crystal & space group & case & theory & remark & result & measured \\
\hline
MoSe$_{2}$ & - & nanosheet, uniaxially strained in-plane by +2.4%, normal to a shortest lattice vector, remaining dimensions unchanged & HSE03 & - & IP 5.66 eV & - \\
InB$_{5}$P$_{6}$ & Amm2, no. 38 & - & PBE+D3(BJ) & - & V/N 16.8 Å^3/atom & - \\
PbCaHf2O6 & Pmm2 & - & DFT (PBEsol) & - & directionally averaged hole effective mass (harmonic mean) 1.024 m_0 & - \\
MoW$_{3}$Si$_{8}$ & C2/m, no. 12 & -2.25% [100] uniaxial strain & DFT (PBEsol) & - & cell parameter a 12.11 Å; unit-cell parameter b 3.220 Å; c-axis length 8.462 Å; density ρ 9.164 g/cc; mean NN distance 2.576 Å; shortest bond length from W to its first coordination sphere 2.579 Å & - \\
Mn3CoNi8 & P4/mmm & - & DFT-LDA & - & electronic density of states near the Fermi level (within about 0.4 eV) 1.199 states/eV per atom; near-E$_{F}$ spin polarization 30.88 %; maximum site-projected spin moment 2.694 μB & - \\
HgAl2S4 & P-42m & - & DFT-LDA & - & theoretical energy gap 1.50 eV & - \\
AlGa$_{6}$N$_{7}$ & C2/m, no. 12 & (100)-plane biaxial strain: +1% & DFT (PBE) & - & cell parameter a 9.422 Å; unit-cell parameter b 4.282 Å; c-axis length 6.776 Å; density ρ 6.677 g/cc; mean NN distance 2.092 Å; shortest bond length from Ga to its first coordination sphere 2.095 Å & - \\
NiMn$_{2}$ & P4/nmm, no. 129 & - & optB86b-vdW & - & electronic density of states near the Fermi level (within about 0.2 eV) 1.386 states/eV per atom; near-E$_{F}$ spin polarization 12.32 %; maximum site-projected spin moment 0.947 μB & - \\
Zn$_{5}$MgO$_{6}$ & P$\bar{3}$m1, no. 164 & -3% [11$\bar{2}$0] uniaxial strain & WC & - & theoretical minimum vertical band gap 1.487 eV & - \\
Pb6O & P-31c & - & DFT (PBE) & - & V/N 28.9 Å^3/atom & - \\
Ni$_{2}$CoFe & Fm$\bar{3}$m, no. 225 & - & DFT (PBEsol) & - & ΔH$_{f}$ 0.14 eV/atom & - \\
SnZnNa & P6$_{3}$/mmc, no. 194 & - & SevenNet-0 (machine-learned potential) & doubtful: it relaxed to a cell whose proportions differ from the given one's by over 8% & elastic constant C$_{44}$ 14.87 GPa; isotropic Poisson ratio (VRH) 0.306; speed of sound (longitudinal, polycrystalline) 3.000 km s⁻¹; transverse wave speed c$_{T}$ in a polycrystalline solid 1.585 km s⁻¹; Debye temperature derived from elastic moduli 186.8 K & - \\
Zr$_{3}$SiO$_{8}$ & Immm, no. 71 & - & SCAN & - & electron effective mass m* 1.31 m_0 & - \\
PtPdZn2 & Pmmm & - & WC & - & theoretical energy gap 0.00 eV & - \\
zinc-blende CdS & F$\bar{4}$3m, no. 216 & - & HSE06@PBE & - & theoretical energy gap 1.89 eV & band gap 2.4 eV (zincblende, 300 K, direct) \\
SnO$_{2}$ & P6$_{4}$22, no. 181 & - & PET-OMAD-S (machine-learned potential) & - & V/N 22.5 Å^3/atom & SnO2 (P42/mnm): volume 11.91 Å³/atom (diffraction) \\
VWHfC$_{2}$ & R3m, no. 160 & - & DFT (PBEsol) & - & density ρ 12.30 g/cc; mean NN distance 2.120 Å; cell parameter a 3.079 Å; c-axis length 21.57 Å; average distance from the W site to its 3 nearest neighbors 2.080 Å & - \\
Ca$_{2}$Ge & Pnma, no. 62 & (001)-plane biaxial strain: -1% & DFT (PBEsol) & - & strain energy 1.264 meV/atom; average in-plane normal stress (+ tensile, − compressive) -0.678 GPa & - \\
CoCl2 & P-3m1 & - & DFT-LDA & - & V/N 17.4 Å^3/atom & CoCl2 (R-3m): volume 21.09 Å³/atom (diffraction) \\
LaB$_{6}$ & Pm$\bar{3}$m, no. 221 & +0.75% [001] uniaxial strain & optB88-vdW & - & electronic density of states near the Fermi level (within about 0.2 eV) 0.122 states/eV per atom; strain energy 0.817 meV/atom; axial stress under uniaxial loading (tensile positive) 3.363 GPa & - \\
TiTaV$_{2}$C$_{4}$ & C2/m, no. 12 & - & DFT (PBEsol) & - & electronic density of states near the Fermi level (within about 0.2 eV) 0.436 states/eV per atom & - \\
α-BeCl$_{2}$ & Ibam, no. 72 & - & rev-vdW-DF2 & - & directionally averaged hole effective mass (harmonic mean) 2.873 m_0 & - \\
hexagonal diamond Si & P6$_{3}$/mmc, no. 194 & +0.5% [1$\bar{1}$00] uniaxial strain & SCC-DFTB (tight binding) & - & lowest ω$_{opt}$(Γ) (< 0 if imaginary) 125.4 1/cm & - \\
Ge3C & P63mc & - & GFN1-xTB (tight binding) & without LO-TO splitting & ω$_{max}$(Γ) 521 1/cm & - \\
AlInPAs & P3m1, no. 156 & - & DFT (PBE) & - & density ρ 4.133 g/cc; mean NN distance 2.501 Å; cell parameter a 4.108 Å; c-axis length 6.808 Å; average distance from the As site to its 4 nearest neighbors 2.567 Å & - \\
Al$_{3}$In$_{2}$Y$_{3}$N$_{8}$ & Cm, no. 8 & (001)-plane biaxial strain: -2.4% & DFT (PBEsol) & - & cell parameter a 20.54 Å; unit-cell parameter b 3.127 Å; c-axis length 5.721 Å; density ρ 6.271 g/cc; mean NN distance 2.145 Å; shortest bond length from N to its first coordination sphere 2.062 Å & - \\
Au2CuInSn4 & P2/m & +1.5% uniaxial strain along [100] & DFT (PBEsol) & - & electronic density of states near the Fermi level (within about 0.2 eV) 0.419 states/eV per atom; strain energy 1.014 meV/atom; axial stress under uniaxial loading (tensile positive) 0.945 GPa & - \\
hexagonal LaCl$_{3}$ & - & - & PW91 & - & V/N 26.6 Å^3/atom & - \\
NbScS$_{4}$ & P$\bar{6}$m2, no. 187 & - & PBE+D3(BJ) & - & lowest ω$_{opt}$(Γ) (< 0 if imaginary) -41.95 1/cm & - \\
Al$_{3}$Cu & P4/mmm, no. 123 & - & DFT (PBEsol) & - & electronic density of states near the Fermi level (within about 0.2 eV) 0.295 states/eV per atom; average band velocity magnitude at E$_{F}$ 11.12 10⁵ m/s; polycrystalline shear modulus in the Voigt-Reuss-Hill approximation 51.08 GPa; Young's modulus (Voigt–Reuss–Hill average) 130.8 GPa; E − E(P$\bar{3}$m1) -73.80 meV/atom; isotropic Poisson ratio (VRH) 0.280 & - \\
Zr3Sn3N8 & P-6 & - & DFT (PBE) & doubtful & average electronic part of the relative permittivity 6.367 & - \\
ZnS & P6$_{3}$mc, no. 186 & P63mc starting geometry & vdW-DF-cx & - & V/N 19.4 Å^3/atom & volume 19.78 Å³/atom (16-layer polytype, diffraction) \\